Simulation summary

[PBEsol+DMFT at 600 K, paramagnetic] Mn3TeO6 [R-3, rhombohedral]: largest instantaneous local moment along one axis by DMFT = 4.87 μB, paramagnet's largest lasting local moment along one axis by DMFT = 4.9 μB, gap of the paramagnet by DMFT = 2.8 eV; vs experiment: band gap = 2.6 eV (powder, UV-vis diffuse reflectance)